Simulation summary

Task: estimate the DFT-PBEsol result for InB2N2P in P3m1.
Answer: harmonic average of the effective mass of holes over crystal directions 0.318 m_e

Q: What does vdW-DF give for wurtzite ZnS (-2% uniaxial strain along [0001])?
A: The harmonic average of the effective mass of holes over crystal directions is 0.421 m_e, the ΔE vs. the undeformed cell is 2.227 meV per atom and the stress along the uniaxial loading direction (positive for tension) is -1.760 GPa.
As measured, unstrained ZnS (P63mc) has a hole mass of 1.4 m_e (along c, top).

Task: estimate the DFT (LDA) result for GaAl2P2As in P3m1 (+3% biaxial strain in the (0001) plane, other dimensions held).
Answer: harmonic average of the effective mass of holes over crystal directions 0.242 m_e, ΔE vs. the undeformed cell 22.62 meV per atom and mean biaxial stress (tension positive) 5.472 GPa

Task: estimate the DFT-PBEsol result for Al4 As1 P3 in R3m.
Answer: harmonic average of the effective mass of holes over crystal directions 0.337 m_e, Voigt–Reuss–Hill shear modulus 44.13 GPa, Hill Young's modulus EH 112.5 GPa, stiffness matrix element C11 150.7 GPa and stiffness matrix element C12 53.88 GPa

Task: estimate the optB88-vdW result for 3C-SiC in F-43m (-1.6% uniaxial strain along [110]).
Answer: harmonic average of the effective mass of holes over crystal directions 0.515 m_e, ΔE vs. the undeformed cell 3.975 meV per atom and stress along the uniaxial loading direction (positive for tension) -7.715 GPa
In experiments on unstrained SiC (3C, F-43m), the hole mass is 0.45 m_e.

Task: estimate the DFT-PBE result for Ag1 Br4 Rb3 in Pm-3m (remark: doubtful).
Answer: harmonic average of the effective mass of holes over crystal directions 1.171 m_e

Q: What does DFT-r2SCAN give for zinc-blende BP (+2.4% biaxial strain in the (001) plane, other dimensions held)?
A: The harmonic average of the effective mass of holes over crystal directions is 0.245 m_e.

Q: What does MS2 give for Mg2 O3 Zn1 in I4/mmm?
A: The harmonic average of the effective mass of holes over crystal directions is 0.826 m_e.